Computed values

Calculations on tetragonal lithium silver iodide LiAgI2 (space group I-42d) with HSE06 yield a theoretical band gap of 3.73 eV.
Calculations on tetragonal Ti-Be compound Ti3Be2(110) surface (space group P4/mbm) with r2SCAN yield a surface formation energy of 2.26 J m⁻².
With r2SCAN+rVV10, we obtain for tetragonal lanthanum tin oxide La6Sn3O2 (space group I4/mmm) a γ (most stable face and termination) of 0.66 J m⁻² and a Φ (lowest-energy face, lowest-energy termination) of 2.88 eV.
With r2SCAN, we obtain for orthorhombic titanium tantalum nitride Ti3TaN2(100) surface (space group Cmcm) an E_ads(H) from r2SCAN of -1.33 eV.
Calculations on tetragonal ordered CuIn0.5Ga0.5S2 (space group I-42m) with r2SCAN yield a heat of formation of -0.67 eV atom⁻¹.
Calculations on hexagonal Pr-Pd-Sn compound PrPdSn (space group P-62m) with r2SCAN yield a volume per atom of 23.4 Å³ per atom. In the lab, PrPdSn (Pnma) shows a volume of 23.26 Å³/atom (diffraction).
With r2SCAN, we obtain for triclinic silver cadmium zinc telluride AgCd8Zn3Te12 (space group P1) a heat of formation of -0.50 eV atom⁻¹.
Calculations on orthorhombic barium lutetium selenide BaLu2Se4 (space group Pnma) with r2SCAN yield a G of 33 GPa and a Young modulus of 83 GPa.
Calculations on L12 ScRh3 with r2SCAN+rVV10 yield a volumetric mass density of 10.04 g/cc, an E_coh of 6.06 eV atom⁻¹ and a DOS at EF of 0.864 per eV per atom.
With r2SCAN, we obtain for orthorhombic Gd-Ni-Ga compound GdNi2Ga (space group Pnma) a volumetric mass density of 8.86 g/cc, an energy above the convex hull of competing phases of 42 meV/atom, an E_coh of 4.52 eV atom⁻¹ and a DOS at EF of 0.59 per eV per atom.
Calculations on orthorhombic RbPbAsO4 (space group Pnma) with r2SCAN yield a volumetric mass density of 5.83 g/cc, an energy above the convex hull of competing phases of -20 meV/atom and an E_coh of 4.18 eV atom⁻¹.
Calculations on orthorhombic Cs-Na-Hg compound CsNa5Hg3 (space group Cmcm) with r2SCAN yield a volumetric mass density of 4.46 g/cc, an energy above the convex hull of competing phases of 39 meV/atom, an E_coh of 0.98 eV atom⁻¹ and a DOS at EF of 0.47 per eV per atom.